Computed values

formula, symmetry, case, theory, remark, maximum zone-center phonon frequency (no LO-TO splitting) [cm⁻¹], observed
2H-GaS, -, "+2% (0001) biaxial strain, out-of-plane dimension fixed", PBE+D3(BJ), without LO-TO splitting, 354, "unstrained GaS (layered hexagonal, P63/mmc): highest zone-centre phonon 359 cm⁻¹ (Raman spectroscopy)"
PtPdSi2, P21/m, -, PET-OMat-S (machine-learned potential), without LO-TO splitting, 387, -
Ba3ZrSn2O9, P4/mmm, +1.2% biaxial strain in the (001) plane, PBE, without LO-TO splitting, 699, -
BP, Fmm2, -, optB88-vdW, without LO-TO splitting, 946, "BP (zinc blende, F-43m): highest zone-centre phonon 794 cm⁻¹ (300 K, Raman scattering)"
CSi7, Amm2, -, PET-OMat-S (machine-learned potential), without LO-TO splitting, 629, -
Hf2Si2SeS, P4mm, +1.5% uniaxial strain along [001], SCAN, without LO-TO splitting, 350, -
AuAgPd2In2, P-6m2, -, PET-OMat-S (machine-learned potential), without LO-TO splitting, 178, -
ordered Si0.5Ge0.5, P3m1, -, PET-OMAD-S (machine-learned potential), without LO-TO splitting, 473, "Si0.5Ge0.5 (diamond-type random alloy, Fd-3m): highest zone-centre phonon 490 cm⁻¹ (film, 300 K, Raman scattering)"
TiIn, Pm-3m, -, PET-OMat-S (machine-learned potential), without LO-TO splitting, 206, -
Zr3Al, Pm-3n, -, PBEsol, without LO-TO splitting, 252, -
HgTe, F-43m, at 1 GPa, PBE+D3, without LO-TO splitting, 116, "HgTe (zinc blende, F-43m): highest zone-centre phonon 116 cm⁻¹ (film, 1.5 K, resonant Raman scattering)"
CaF2-type NiSi2, -, -, PBEsol, without LO-TO splitting, 330, -
wurtzite InP, -, "ε_[0001] = +2%, uniaxial", r2SCAN+D4, without LO-TO splitting, 327, "unstrained InP (zinc blende (B3), F-43m): highest zone-centre phonon 306.9 cm⁻¹ (confocal micro-Raman)"
SnO2, P42/nmc, -, PBEsol, doubtful; without LO-TO splitting, 703, SnO2 (P42/mnm): highest zone-centre phonon 781 cm⁻¹ (Raman)
Cs2SnBr6, Fm-3m, constrained to the Cs2SnI6 lattice, rVV10, without LO-TO splitting, 181, -
ordered Pt2Ge0.25Si0.75, P2/m, -, PET-OMAD-S (machine-learned potential), without LO-TO splitting, 376, -
ordered YSc0.5In0.5N2, R-3m, -, MACE-MPA-0 (machine-learned potential), without LO-TO splitting, 550, -
TiV3O8, P2/m, -, SevenNet-0 (machine-learned potential), without LO-TO splitting, 703, -
SnGeC3, Cm, -, PET-OMat-S (machine-learned potential), without LO-TO splitting, 1019, -
hexagonal La2O2S, -, -, PBEsol, without LO-TO splitting, 404, -
Na2SnTeO6, R-3, -, PBEsol, without LO-TO splitting, 779, -
Sr2ZrRuO6, P4/mmm, -, SevenNet-0 (machine-learned potential), without LO-TO splitting, 745, -
NiAs-type SnCu, P63/mmc, "+1% uniaxial strain along [0001], other dimensions held", PBEsol, without LO-TO splitting, 225, -
CsRbF2, P4/mmm, -, PBEsol, without LO-TO splitting, 171, -
CTiO4, Cmmm, -, PBE, without LO-TO splitting, 853, -
diamond-cubic Ge, Fd-3m, -, r2SCAN, without LO-TO splitting, 296, "highest zone-centre phonon 300.7 cm⁻¹ (diamond, single crystal, 298 K, Raman scattering)"
MgBi, P-6m2, +1% biaxial strain in the (0001) plane, LDA, without LO-TO splitting, 210, -
NbSn2O6, P-3m1, -, MACE-MPA-0 (machine-learned potential), doubtful: it relaxed to a cell whose proportions differ from the given one's by over 8%; without LO-TO splitting, 600, -
GeSi2, P-3m1, "+2% (0001) biaxial strain, out-of-plane dimension fixed", Tersoff (force field), without LO-TO splitting, 500, -
SnC, P6_3mc, -, PBE, without LO-TO splitting, 631, -
ZnIn4SiN6, Cm, -, SevenNet-0 (machine-learned potential), without LO-TO splitting, 727, -
ordered Sc0.75Al0.25N, P4/mmm, "ε_[110] = -2.4%, uniaxial", PET-OMAD-S+D3(BJ) (machine-learned potential), without LO-TO splitting, 763, -